DFT results

Formula; Symmetry; Case; Method; Remark; Result; measured
CdMnSe₂; P3̄m1, no. 164; -; PBEsol; not the ground state; energy of formation -0.32 eV per atom; -
BaZnSe₂; P3m1, no. 156; at 1.5 gigapascals; PET-MAD-S 1.6 (machine-learned potential); -; volume 32.0 Å³ per atom; -
rock-salt PbSe; Fm3̄m, no. 225; -; LDA; -; volume 27.4 Å³ per atom; volume = 28.67 Å³/atom (298 K, diffraction)
Ti3VSi4; Pm; -; PBEsol; -; density of states within about 0.2 eV of the Fermi level 0.539 states/eV per atom; -